Computed values

NbWSe3Te (space group P3m1) / rVV10 / computed band gap 0.00 eV
B2AlAs3 (space group Imm2) / LDA (VWN) / computed band gap 0.38 eV
TiGe3O8 (space group C2/m) / MS2 / computed band gap 2.10 eV
W4SeTe7 (space group P3m1) / HSE06@PBE / computed band gap 1.03 eV
TaNbO5 (space group P2/m) / DFT-PBEsol / computed band gap 2.66 eV
ordered Zr0.5Ti0.5O2 (space group I-4m2), on the lattice of HfZrO4 / GW (G₀W₀@PBE) / computed band gap 3.62 eV [experimental value: unstrained Zr0.5Ti0.5O2 (alloy, Pbcn): band gap = 3.65 eV (diffuse reflectance at room temperature)]
RhPb intermetallic (space group P6_3/mmc), on the lattice of RhSn / DFT-PBEsol / computed band gap 0.00 eV
PdCuAl4 intermetallic (space group P4/mmm) / SCAN / computed band gap 0.00 eV
SrCa3Zn2P4 (strontium calcium zinc phosphide) (space group Amm2) / DFT-r2SCAN / computed band gap 0.70 eV
LaSnAlTiO6 (space group F-43m), +2% uniaxial strain along [111] / HSEsol (remark: doubtful: the cell's symmetry or starting geometry may have kept it from a lower structure) / computed band gap 3.07 eV
Ni3Fe intermetallic (space group Pmmn), +3% biaxial strain in the (001) plane, other dimensions held / WC / computed band gap 0.00 eV
ZrGe3Si2N8 (space group Pm) / mBJ / computed band gap 3.26 eV
Zr3NbC4 (zirconium niobium carbide) (space group R-3m) / revTPSS / computed band gap 0.00 eV
TiCrRuN3 (titanium chromium ruthenium nitride) (space group P3m1), at 6 GPa / DFT-PBEsol / computed band gap 0.00 eV
K6Si2O7 (space group P2_1/c), at 16 GPa / DFT-r2SCAN / computed band gap 5.53 eV
PZT 50/50 (space group Pmm2) / DFT-HSE06 (remark: doubtful: the cell's symmetry or starting geometry may have kept it from a lower structure) / computed band gap 3.44 eV
Sb3B5N8 (space group Pmm2) / DFT (LDA) / computed band gap 0.00 eV
ordered In0.5Al1.5O3 (space group R-3) / HSE06@PBE / computed band gap 5.43 eV
half-Heusler LiMgAs, +1.5% uniaxial strain along [001], other dimensions held / DFT-PBEsol / computed band gap 1.26 eV
2H delafossite copper aluminum oxide / GW (G₀W₀@PBE) / computed band gap 3.19 eV
ordered Ge0.3Si0.7 (space group Cm), -2% biaxial strain in the (100) plane / PBE0@PBE / computed band gap 1.45 eV [experimental value: Ge0.3Si0.7 (alloy, amorphous): optical gap = 1.5 eV (film, hydrogenated (a-Si1-xGex:H))]
γ-lithium beryllium silicate, -1.5% biaxial strain in the (001) plane, other dimensions held / PBE0@PBE / computed band gap 8.57 eV
GaAlPSb (space group R3m) / GW (G₀W₀@PBE) / computed band gap 0.96 eV
KLaSn2O6 (potassium lanthanum tin oxide) (space group Cmmm), on the lattice of KLaTi2O6 / PBE0 / computed band gap 5.80 eV